Computed values

Formula & Space group & Case & Functional & Result & experiment \\
\hline
TlNaSe2 & #166 & - & r²SCAN & formation energy -0.66 eV/atom & - \\
NiCaH3 & #221 & - & r²SCAN, harmonic & ratio of the lowest phonon gap's upper edge to its lower (1 if there is no gap) by r2SCAN 2.69; top of the phonon spectrum by r2SCAN 1271 cm⁻¹; lowest optical phonon at Γ (negative if imaginary) by r2SCAN 197 cm⁻¹; mean frequency of H's phonons by r2SCAN 958 cm⁻¹ & - \\
NaCuTe & P4/nmm & - & r²SCAN & volume 22.4 Å³/atom & volume 22.73 Å³/atom (diffraction) \\
PdZr2H2 & #139 & - & PBEsol & coherence length without defects 173 nm; product of λ and the phonons' mean square energy 902 meV²; spread of the superconducting gap over the Fermi surface 47 %; London penetration depth without defects 51 nm; logarithmic mean energy of the phonons that couple 12.6 meV & - \\
beta-HfNBr & #166 & - & r²SCAN+D4 & electron effective mass 0.89 m_e & - \\
ZrMgF6 & #225 & - & r²SCAN & static dielectric constant 5.4 & - \\
TlNb3 & #223 & - & PBEsol & magnetic moment 0.00 μB/atom & - \\
CuYSe2 & #156 & element: Cu & PBEsol, harmonic & lowest optical phonon at Γ (negative if imaginary) by PBEsol 83 cm⁻¹; highest phonon at Γ without the LO shift by PBEsol 223 cm⁻¹; lowest phonon among the waves that double the cell (negative if imaginary) by PBEsol 33 cm⁻¹; most imaginary phonon (negative, or 0 if there is none) by PBEsol 0 cm⁻¹; top of the phonon spectrum by PBEsol 248 cm⁻¹; mean phonon frequency by PBEsol 141 cm⁻¹ & - \\
Li3LaAs2 & P-3m1 & - & r²SCAN & volume 19.3 Å³/atom & - \\
LiKTe & #194 & - & r²SCAN, of the electrons alone, at long wavelengths & birefringence 0.014; refractive index 2.010 & - \\
MgKAs & #194 & - & r²SCAN+rVV10 & static dielectric constant 10.8 & - \\
Pt2ScSi & #63 & - & r²SCAN & spin polarisation of the current, negative for the minority spin 0.0 %; lowest plasma frequency of any direction 2.87 eV; highest plasma frequency of any direction 5.00 eV; resistivity times mean free path 22.5 10⁻¹⁶ Ω m²; resistivity times mean free path, along the best axis 13.2 10⁻¹⁶ Ω m²; resistivity times mean free path, along the worst axis 35.4 10⁻¹⁶ Ω m² & - \\